DFT results

Formula & Space group & System & Theory & Remark & Result & measured \\
\hline
ZrB$_{12}$ & #225 & - & optB88-vdW & - & modulus of elasticity in shear (isotropic) 205 GPa; polycrystalline Young's modulus E 475 GPa; Poisson's ratio (polycrystalline average) 0.157; elastic modulus C$_{11}$ 436 GPa; elastic modulus C$_{12}$ 128 GPa; elastic modulus C$_{13}$ 128 GPa & C11 = 443 GPa (low-temperature measurement), C12 = 129 GPa (low-temperature measurement) \\
tetragonal ZrO$_2$ & - & - & B3LYP & - & static dielectric constant ε$_0$ 84 & static permittivity = 26 (tetragonal, ceramic, 298 K, at 100 kHz) \\
bowieite (Rh$_2$S$_3$) & - & - & BEEF-vdW, with its ensemble's spread & - & E$_{form}$ -0.4 eV/atom & formation enthalpy = -260 kJ/mol (298 K, thermochemical tables) \\
CrB-type HfPt & - & - & r²SCAN0 & - & atomic volume 18 Å³ per atom & HfPt (Pm-3m): volume = 16.85 Å³/atom (diffraction) \\
zircon-type YAsO4 & I41/amd & - & DFT-PBEsol & - & cell length a 7.056 Å; c lattice constant 6.277 Å & a = 7.039, c = 6.272 Å (chernovite, single crystal) \\
LuCo$_3$ & #166 & - & vdW-DF-cx & - & magnetic moment 0.9 μ_B/atom & - \\
K2NiF4-type Ba$_2$ZrS$_4$ & - & structure from r2SCAN with the rVV10 vdW correction & G0W0 and the Wannier-Mott model, for the lowest exciton, which may be dark or indirect & estimated for the indirect exciton, with the direct one at 1.90 eV, and with the binding by the Wannier–Mott model & calculated optical energy gap 1.71 eV & - \\
BaV$_2$O$_6$·H$_2$O & #19 & - & AM05 & - & modulus of elasticity in shear (isotropic) 15.2 GPa; polycrystalline Young's modulus E 37.9 GPa; Poisson's ratio (polycrystalline average) 0.243; elastic modulus C$_{11}$ 53.2 GPa; elastic modulus C$_{12}$ 21.1 GPa; elastic modulus C$_{13}$ 15.1 GPa & - \\